Computed values

Compound & Space group & System & Theory & Mean atomic volume [Å³/atom] & experiment \\
\hline
cesium silver indium chloride double perovskite & - & at 2 GPa & GGA-PBE & 28.3 & Cs2AgInCl6 (Fm-3m) at ambient pressure: volume = 28.68 Å³/atom (213 K, diffraction) \\
Pb2SiN2Cl2 & C2/m & at 2 GPa & PET-MAD-S 1.6 (machine-learned potential) & 19.9 & - \\
cubic antiperovskite Ca$_{3}$NAs & - & - & SevenNet-0 (machine-learned potential) & 21.6 & Ca3NAs (Pnma): volume = 21.45 Å³/atom (diffraction) \\
TiNbW2S4Se4 & P-6m2 & - & PBE+D3(BJ) & 19.1 & - \\
strontium titanate & Imma & -1.5% uniaxial strain along [100] & CHGNet 0.3.0 (machine-learned potential) & 12.2 & unstrained SrTiO3 (Pm-3m): volume = 11.91 Å³/atom (diffraction) \\
ordered AlAs$_{0.5}$Sb$_{0.5}$ & P3m1 & - & LDA & 25.5 & - \\
tin dioxide & P6$_{2}$22 & - & GGA-PBE & 23.3 & SnO2 (P42/mnm): volume = 11.92 Å³/atom (diffraction) \\
ordered In$_{0.375}$Al$_{0.625}$N & P3m1 & - & PET-OMAD-S (machine-learned potential) & 12.3 & - \\
boron arsenide & P6$_{3}$/mmc & +3% biaxial strain in the (0001) plane & r²SCAN+rVV10 & 19.6 & unstrained BAs (F-43m): volume = 13.63 Å³/atom (diffraction) \\
ordered Hf$_{0.375}$Ti$_{0.625}$N & Pmmm & -0.8% uniaxial strain along [100] & PET-OMAD-S (machine-learned potential) & 10.1 & - \\
WRuCuAl & Pmmm & at 7.5 GPa & MACE-MPA-0 (machine-learned potential) & 13.8 & - \\
HfTiS4 & Pc & - & PET-OMat-S (machine-learned potential) & 18.8 & - \\
Ti$_{3}$Ta$_{2}$Co$_{4}$Cu & P4mm & - & GGA-PBEsol & 13.3 & - \\
Ga5AlP6 & P3m1 & - & PET-OMat-S (machine-learned potential) & 20.9 & - \\
AuInO2 & P63/mmc & - & MACE-MPA-0 (machine-learned potential) & 15.6 & - \\
LiBO2 & I-42d & -0.5% uniaxial strain along [001] & GGA-PBEsol & 7.2 & unstrained LiBO2 (P21/c): volume = 9.26 Å³/atom (diffraction) \\